DFT results

SnPtS2Se2 (Pm), Se-site As (As_{Se}) (next to 2 Pt and 1 Sn), site fraction 1/8
functional: PBE+D3(BJ)
substitution energy E_sub: 0.67 eV

TaVO5 (P21/m), (010) facet, 3.7 Å thick film
functional: PET-OMAD-S (machine-learned potential)
surface energy γ: 0.53 J m-2

Zr4Al2CS (P-3m1), N substituting for C, 1 in 4
functional: DFT (PBE)
mean density of states in a window of roughly ±0.4 eV centred on EF: 0.446 states/eV per atom

InBi (P63/mmc), (11-20) surface, 6.5 Å film
functional: PET-OMAD-S (machine-learned potential)
surface energy γ: 0.42 J m-2

NbW3Se8 (Pm)
functional: rev-vdW-DF2
cell volume per atom: 21.1 Å³/atom

TaPtAs2Br2 (Pm), two-dimensional crystal, 1 layer thick
functional: PBE+D3(BJ)
formation energy per atom: -0.25 eV atom⁻¹

ordered ZrSi1.5Ge2.5 (I-4m2)
functional: DFT (r2SCAN)
mean density of states in a window of roughly ±0.4 eV centred on EF: 0.324 states/eV per atom

monoclinic gallium sesquioxide
functional: DFT (PBE)
mass density: 5.657 g/cm³
mean nearest-neighbour distance: 1.890 angstrom
a-axis lattice constant: 12.47 angstrom
lattice parameter b: 3.088 angstrom
length of lattice vector c: 5.883 angstrom
β angle of the conventional unit cell: 103.7 °
experiment: density 5.88 g/cm³ (β, X-ray density), a = 12.226, b = 3.039, c = 5.808 Å (295 K, powder X-ray diffraction, on the paper's own axes)

MnFePtNi5 (P4/mmm)
functional: MACE-MPA-0 (machine-learned potential)
K0: 199 GPa

SiSn (P63mc), (10-10) surface, 7.4 Å film, hydrogen-capped
functional: HSE06@PBE
electron affinity (EA): 3.38 eV

Ni2Cu5 (C2/m)
functional: MEAM (force field)
remark: without LO-TO splitting
ω_max(Γ): 252 1/cm

molybdenum mononitride, slab model of the (11-20) surface, ~7 Å thick
functional: DFT (r2SCAN)
density of states at the Fermi level: 0.662 states/eV per atom